CdCu<sub>2</sub>GeSSe<sub>3</sub> (Cm) (at 1 GPa) was studied in DFT (PBEsol), where its V/N equals 21.5 Å^3/atom.
Within DFT (r2SCAN), In<sub>2</sub>B<sub>3</sub>As<sub>2</sub>Sb<sub>3</sub> (Imm2) is found to have a V/N of 22.0 Å^3/atom.
HgPbSn2S3Se (Pm) was studied in PET-OMAD-S (machine-learned potential), where its V/N equals 23.9 Å^3/atom.
Within DFT (LDA), Cu2MgSiTe4 (I-42m, tetragonal) is found to have a V/N of 26.6 Å^3/atom.
Within vdW-DF2, InCuPdHf (Imm2) is found to have a V/N of 18.6 Å^3/atom.
ZnCd<sub>3</sub>Se<sub>4</sub> (I-42m) was studied in r²SCAN0, where its V/N equals 26.9 Å^3/atom.
Ni<sub>3</sub>La<sub>2</sub>Ge (P-6m2) was studied in DFT (PBEsol), where its V/N equals 19.4 Å^3/atom.
Sr<sub>3</sub>OTe<sub>2</sub> (P-3m1) was studied in DFT (PBEsol), where its V/N equals 28.5 Å^3/atom.
AuPt<sub>5</sub> (P4/mmm) (at 15 GPa) was studied in DFT (LDA), where its V/N equals 14.4 Å^3/atom.
In<sub>2</sub>ZnS<sub>2</sub>Se<sub>2</sub> (P1) (at 4 GPa) was studied in DFT (PBEsol), where its V/N equals 22.8 Å^3/atom.
L12 Ni<sub>3</sub>Mn (Pm-3m) (-1.6% biaxial strain in the (001) plane) was studied in HSE12s, where its V/N equals 12.6 Å^3/atom. When unstrained Ni3Mn (Pm-3m) is measured, the volume is 11.60 Å³/atom (diffraction).
Within DFT (PBEsol), InAu<sub>3</sub>Sc<sub>4</sub> (R-3m) (at 3 GPa) is found to have a V/N of 19.0 Å^3/atom.